Computed values

At the SevenNet-0 (machine-learned potential) level, cadmium zirconate in Pnma shows a shear modulus (Hill average) of 63.95 GPa, a Young's modulus (Hill average) of 169.3 GPa, a Poisson's ratio (Hill average) of 0.324, a longitudinal speed of sound in a polycrystal of 6.205 km/s, a transverse speed of sound in a polycrystal of 3.169 km/s and an elastic Debye temperature of 448.1 K.
At the WC level, Cs2SbF5 in Cmcm shows a calculated band gap of 4.83 eV.
According to vdW-DF2, Sc2HfTe4 in Cmmm (remark: without LO-TO splitting) has a highest zone-center phonon frequency of 182 cm-1.
According to HISS, Lu2AlSn3O6 in C2/m (constrained to the Lu2ScSn3O6 lattice) has a density of states within about 0.4 eV of the Fermi level of 0.107 states/eV per atom.
According to MACE-MPA-0 (machine-learned potential), Pt6InGe in I-42m has an elastic constant C44 of 7.42 GPa and a Poisson's ratio (Hill average) of 0.447.
At the SCAN level, Cu3Ga2Al in P4/mmm shows a density of states within about 0.2 eV of the Fermi level of 0.236 states/eV per atom.
According to r²SCAN, Rb4PbP2 in R-3m has a volume of 43.5 Å³/atom.
At the DD-RSH-CAM level, CdSiN2 in I-42d (+2.4% biaxial strain in the (001) plane, other dimensions held) shows a calculated smallest direct gap of 3.748 eV.
At the HSE06 level, CoNiGeSi3 in R3m shows an elastic constant C33 of 282.4 GPa, an elastic constant C44 of 57.33 GPa, a Poisson's ratio (Hill average) of 0.324, a longitudinal speed of sound in a polycrystal of 6.734 km/s, a transverse speed of sound in a polycrystal of 3.439 km/s and an elastic Debye temperature of 487.3 K.
According to MACE-MPA-0 (machine-learned potential), BaLa2O4 in Cmcm has a lowest optical phonon at the zone centre (negative if imaginary) of 24.78 cm⁻¹.
At the MACE-MPA-0 (machine-learned potential) level, ordered Rb0.5K0.5LiSe in P4mm (remark: without LO-TO splitting) shows a highest zone-center phonon frequency of 358 cm-1.
According to r²SCAN, Ta4CuNi2 in Cmmm (remark: without LO-TO splitting) has a highest zone-center phonon frequency of 320 cm-1.
At the MACE-MPA-0+D3(BJ) (machine-learned potential) level, dilithium peroxide in P42/mnm shows a volume of 9.8 Å³/atom. In experiments on LiO (P63/mmc), the volume is 8.47 Å³/atom (diffraction).
At the r²SCAN level, TiTa2Ge2Si4 in C222 shows a calculated band gap of 0.00 eV.
According to r²SCAN, Nb2TaIr in P42/mmc has a density of 13.62 g/cm³, a mean distance to the nearest neighbour of 2.643 Å, a lattice constant a of 5.129 Å, a lattice constant c of 5.181 Å and a mean distance from the Nb site to its 14 nearest neighbours of 2.992 Å.
According to PBEsol, BaSrPdAg in Amm2 ((001) biaxial strain, ε∥ = +2%, ε⊥ = 0) has a density of states within about 0.2 eV of the Fermi level of 0.539 states/eV per atom, a mean Fermi velocity of 4.737 10⁵ m/s, an energy relative to the unstrained cell of 5.449 meV/atom and a mean in-plane stress, positive in tension of 1.395 GPa.
At the r²SCAN+D4 level, Na2TlInF6 in R3 (applied [0001]–[11-20] shear of +1.5%) shows a mean electronic relative permittivity of 2.358 and a long-wavelength refractive index (mean over directions) of 1.536.
At the WC level, Ca2ZnGa in Fm-3m shows a volume of 23.5 Å³/atom.
At the PET-OMAD-S (machine-learned potential) level, Hg2GePbBi4 in I-4 shows a formation energy of 0.21 eV/atom.
According to r²SCAN, Ni2PbO4 in Fd-3m has a density of states within about 0.4 eV of the Fermi level of 0.234 states/eV per atom, a spin polarisation near the Fermi level of 61.90 % and a largest spin moment on one atom of 1.637 μB.
According to PET-OMat-S (machine-learned potential), Pd3AgCu2 in P-3m1 (applied [11-20]–[0001] shear of +1.2%) (remark: without LO-TO splitting) has a highest zone-center phonon frequency of 234 cm-1.
According to r²SCAN, Si5Sn in P3m1 (remark: doubtful: the gap is so narrow that the bands may be inverted) has a hole mass (harmonic mean over directions) of 0.194 m_e.
According to HSE06, BeHgGeS4 in I-4 (constrained to the BeHgGeSe4 lattice) has a calculated band gap of 2.14 eV.
According to PBEsol, Sc2HfCu in P4/mmm (-0.5% uniaxial strain along [001]) (remark: without LO-TO splitting) has a highest zone-center phonon frequency of 198 cm-1.